Task: estimate the rVV10 result for PdNb2Se5S in Cm.
Answer: mean density of states in a window of roughly ±0.4 eV centred on E$_F$ 0.219 states/eV per atom and energy of mixing ΔE$_{mix}$ (reference states: PdNb$_2$S$_6$ and PdNb$_2$Se$_6$, both in space group C2/m) -1.170 meV per atom

Q: What does r²SCAN give for InNiPd$_5$Sn in Amm2?
A: The mean density of states in a window of roughly ±0.4 eV centred on E$_F$ is 0.665 states/eV per atom and the energy of mixing ΔE$_{mix}$ (reference states: Ni$_6$InSn and Pd$_6$InSn, both in space group P$\bar{6}$m2) is 27.08 meV per atom.

Q: What does GGA-PBEsol give for a neutral H interstitial in IrCo6Ni in P-6m2 (24-atom cell)?
A: The largest atomic shift in the host crystal is 0.043 Å.

Task: estimate the GGA-PBEsol result for a neutral Fe-on-Ni antisite in MnFe2Ni in P-6m2 (36-atom cell) (remark: doubtful: two programs disagree under PBEsol).
Answer: net spin magnetic moment per cell 12.02 Bohr magnetons

As measured, CoSe2 (Pa-3) has a volume of 16.76 Å³/atom (diffraction).
Task: estimate the PET-OMat-S (machine-learned potential) result for orthorhombic CoSe2 in Pnnm.
Answer: volume per atom 17.3 Å³ per atom

Q: What does r²SCAN+rVV10 give for a neutral hafnium antisite on the zirconium site (Hf$_{\mathrm{Zr}}$) (site 2 of 2) in HfSe$_8$TaZr$_2$ in P2/m (24 atoms per supercell, pure elements as reference) (remark: doubtful: it includes the strain energy of another functional's geometry)?
A: The formation enthalpy is 0.06 eV.

Task: estimate the r²SCAN result for post-perovskite CaIrO$_3$.
Answer: formation enthalpy -1.91 eV atom⁻¹

Task: estimate the GW (G₀W₀@HSE06) result for H$_4$KNa$_3$S$_4$ in P1.
Answer: calculated energy band gap 5.93 eV

Q: What does HSE give for a substitutional barium impurity at the yttrium site (Ba$_{\mathrm{Y}}$) (site 1 of 2) in As$_5$PY$_6$ in C2/m (site fraction 1/18)?
A: The substitution energy E$_{sub}$ is 2.70 eV.

Q: What does vdW-DF-C09 give for the (110) face of Pd$_4$RuSc$_5$ in P4/mmm (d$_{slab}$ = 4.6 Å)?
A: The work function φ is 3.22 eV.

Q: What does r²SCAN give for a neutral tellurium self-interstitial (Te$_{\mathrm{i}}$) in GaSc$_4$SeTe$_2$ in P2/m (32 atoms per supercell, pure elements as reference) (remark: doubtful: a label or description may not fit the structure that was computed)?
A: The formation enthalpy is 2.00 eV.

Task: estimate the GGA-PBEsol result for a substitutional gallium impurity at the cadmium site (Ga$_{\mathrm{Cd}}$) in chalcopyrite As$_2$CdGe (site fraction 1/8).
Answer: substitution energy E$_{sub}$ 0.15 eV

Q: What does GGA-PBEsol give for AlAs$_3$In$_4$Sb$_2$ in R3m?
A: The mean density of states in a window of roughly ±0.4 eV centred on E$_F$ is 0.063 states/eV per atom.

Task: estimate the HSEsol result for Pt$_3$S$_4$Se$_4$Ta in P3m1.
Answer: mean density of states in a window of roughly ±0.4 eV centred on E$_F$ 0.149 states/eV per atom

Task: estimate the GGA-PBEsol result for AuLa$_2$Rh$_2$ in Cmmm.
Answer: mean density of states in a window of roughly ±0.4 eV centred on E$_F$ 0.630 states/eV per atom

Task: estimate the GGA-PBEsol result for a sheet of Hf2V2S4TeSe3.
Answer: calculated energy band gap 0.00 eV